Computed values

| formula | space group | system | method | result | experiment |
|---|---|---|---|---|---|
| La4PdO7 | #12 | (100) surface plane | PET-MAD | E_ads(H2, molecular) (MLIP energies and geometries) -0.15 eV | - |
| K2Li3MnO4 | #142 | V_O[0] center, in the oxygen-rich limit | r2SCAN+U | defect formation enthalpy ΔHf 4.90 eV | - |
| NiPt6Ga2 | C2/m | - | DFT (r2SCAN) | calculated energy gap 0.00 eV | - |
| TiO | R-3 | - | DFT (r2SCAN) | net magnetic moment μ 0.17 μB/atom | - |
| KBa7Sc4Nb4O24 | #215 | - | DFT (r2SCAN) | mean atomic volume 13.9 Å³ per atom | - |
| CsSc4FeIrTe2 | #123 | - | DFT (r2SCAN) | bulk modulus 36 GPa | - |
| PbBiCuO2Se | P4/nmm | orbitals: Bi Cu O Pb Se | r2SCAN+rVV10 | calculated smallest direct bandgap minus fundamental bandgap of an isolated layer 0.16 eV; depth of the highest occupied state below the vacuum level in an isolated layer 2.81 eV; vacuum level difference across the freestanding monolayer 0.00 eV; calculated band gap increase from bulk to freestanding monolayer 0.19 eV; isolated-layer net areal moment density m/A 0 μB per nm² | - |
| YCoAl | #62 | - | DFT (PBEsol) | mean atomic volume 17.2 Å³ per atom | - |
| Ti2AuB3 | #164 | (0001) surface plane | the study of adsorption in HSE06+D4 (starting from r2SCAN's structures) | H adsorption energy (HSE06+D4) 0.19 eV; E_ads of CO (HSE06+D4) -0.58 eV; HSE06+D4 adsorption energy difference ΔE_H* − ΔE_CO* 0.77 eV | - |
| two-layer pseudowollastonite (calcium metasilicate) | - | - | DFT (r2SCAN) | mean atomic volume 13.2 Å³ per atom | volume = 13.27 Å³/atom (diffraction) |
| AgScHfSe4 | #91 | (110) surface plane, slab: large | the study of adsorption in HSE06 (starting from r2SCAN's structures) | HSE06 adsorption energy of CO -0.65 eV | - |
| Ti3Ir2Au2 | #139 | - | DFT (r2SCAN) | calculated energy gap 0.00 eV | - |
| CuAu-I GaAlAs2 | - | - | G0W0 with spin-orbit coupling | calculated energy gap 1.99 eV | - |
| Zr3Ru4Bi | #166 | - | r2SCAN+rVV10 | net magnetic moment μ 0.12 μB/atom | - |
| In5SbAs2P2 | #5 | - | r2SCAN+rVV10 | mean atomic volume 28.2 Å³ per atom | - |
| Mg3Ni20B6 | Fm-3m | - | DFT (r2SCAN) | mean atomic volume 9.9 Å³ per atom | volume = 10.18 Å³/atom (diffraction) |